Calculated properties

At the PBEsol level, MgRhCu2 (I-4m2) shows an elastic Debye temperature θ_D of 353.2 K.

At the r²SCAN+D3(BJ) level, orthorhombic AsO4P (#63) shows a lowest q = 0 optical phonon frequency ν_opt (minus sign if imaginary) of -103.8 cm-1, a ⟨ε_∞⟩ of 3.463 and an isotropically averaged refractive index n(λ → ∞) of 1.861.

At the r2SCAN level, tetragonal Au4Mg3Y (#123) shows a calculated bandgap of 0.0 eV.

At the vdW-DF-cx level, trigonal Se3SnSr2 (#164) shows an electron effective mass m* of 0.24 m₀.

According to PBEsol, tetragonal GeSe2 (#92) has a volume per atom of 26 Å3/atom.

According to r2SCAN, Ta2NbWS6 (R3) has a lowest q = 0 optical phonon frequency ν_opt (minus sign if imaginary) of 52.76 cm-1.

According to LDA+U, rhombohedral Mg2SSe4Zn3 (#160) (-1.6% (10-10) biaxial strain) has a calculated minimum direct band gap of 1.560 eV.

According to r2SCAN, MgGeO3 (R32) has an isotropic shear modulus μ (Hill approximation) of 113.3 GPa, a Young's modulus (Voigt–Reuss–Hill average) of 285.7 GPa, a stiffness matrix element C11 of 348.9 GPa, a stiffness matrix element C12 of 135.8 GPa and a stiffness matrix element C13 of 107.5 GPa.

According to PBEsol, tetragonal AgHf4Pt (#123) has a lowest q = 0 optical phonon frequency ν_opt (minus sign if imaginary) of 62.46 cm-1.

At the optB88-vdW level, rhombohedral BrCa4IN2 (#166) shows a volume per atom of 21 Å3/atom.

At the PBEsol level, Ba2ScO3F (P4/nmm) shows a volume per atom of 16 Å3/atom.

At the DSH level, rhombohedral Ba2BiO6Ta (#148) (P = 15 GPa) shows a calculated minimum direct band gap of 3.951 eV. When Ba2BiO6Ta (R-3) is measured, the band gap is 3.2 eV (film, 40 nm, optical absorption).